1. hexagonal WMo$_7$N$_8$ (space group P-6m2), under uniaxial strain of +1% in the [0001] direction: PBEsol volume 9.9 Å³ per atom
2. SiC (space group P-6m2): SevenNet-0 (machine-learned potential) volume 8.0 Å³ per atom; vs experiment: SiC (R3m): volume 10.33 Å³/atom (diffraction)
3. orthorhombic Ni$_2$FeCo (space group Pmm2): MEAM (force field) volume 11.3 Å³ per atom
4. tetragonal WReO$_6$ (space group P4/mmm): SevenNet-0 (machine-learned potential) volume 14.0 Å³ per atom
5. hexagonal Co$_2$Cu$_2$InAl (space group P-6m2): PBE volume 13.5 Å³ per atom
6. Cu3Au-type AuAg$_3$: EAM (force field) volume 16.8 Å³ per atom
7. trigonal NbMo$_2$S$_3$Se$_3$ (space group P3m1): PBE+D3(BJ) volume 18.6 Å³ per atom
8. tetragonal Li$_5$Cl$_4$Br (space group I4/mmm): r2SCAN+rVV10 volume 17.2 Å³ per atom
9. hexagonal Ta$_3$C$_2$ (space group P6$_3$/mmc): PBEsol volume 13.1 Å³ per atom
10. trigonal SnSSe (space group P3m1), +1.2% (0001) biaxial strain: rev-vdW-DF2 volume 24.9 Å³ per atom
11. monoclinic Pb$_5$Se$_2$Te$_3$ (space group C2/m), -1% (001) biaxial strain: MACE-MPA-0 (machine-learned potential) volume 33.0 Å³ per atom
12. Sn2Ge2SSeTe2 (space group Pm): rev-vdW-DF2 volume 27.3 Å³ per atom
13. HfZrTiO6 (space group P3m1): SevenNet-0 (machine-learned potential) volume 10.6 Å³ per atom
14. CdS (space group P63mc): PBEsol volume 24.8 Å³ per atom; vs experiment: CdS (F-43m): volume 24.81 Å³/atom (diffraction)
15. monoclinic FeOCl (space group P2/c), under uniaxial strain of -1% in the [100] direction: rVV10 volume 16.2 Å³ per atom; vs experiment: unstrained FeOCl (Pmmn): volume 16.47 Å³/atom (diffraction)
16. alpha-Si$_3$N$_4$ (space group P31c): GFN1-xTB (tight binding) volume 11.4 Å³ per atom; vs experiment: volume 10.49 Å³/atom (diffraction)
17. hexagonal NbPCl (space group P-6m2): PBE+D3(BJ) volume 17.9 Å³ per atom
18. Sn3GeO8 (space group Cmmm), -2% uniaxial strain along [001]: PBE volume 11.8 Å³ per atom
19. rutile GeO$_2$, under uniaxial strain of -1% in the [001] direction: PBEsol volume 9.4 Å³ per atom; vs experiment: unstrained GeO2 (P42/mnm): volume 9.21 Å³/atom (diffraction)
20. monoclinic Ta$_3$W$_4$Ag (space group Pm): PBE volume 17.0 Å³ per atom
21. monoclinic HfSn$_3$O$_8$ (space group C2/m), +2.4% (001) biaxial strain: SevenNet-l3i5 (machine-learned potential) volume 12.9 Å³ per atom
22. monoclinic CdSnO$_3$ (space group C2/m): SevenNet-l3i5 (machine-learned potential) volume 14.5 Å³ per atom
23. 6H-ZnS, P63mc (form 2) before relaxation: PET-MAD-S 1.6 (machine-learned potential) volume 19.6 Å³ per atom; vs experiment: ZnS (4-layer polytype, P63mc): volume 19.81 Å³/atom (diffraction)
24. rhombohedral MgAl$_2$S$_2$Se$_2$ (space group R-3m), -0.8% (0001) biaxial strain: PBE+D3(BJ) volume 21.8 Å³ per atom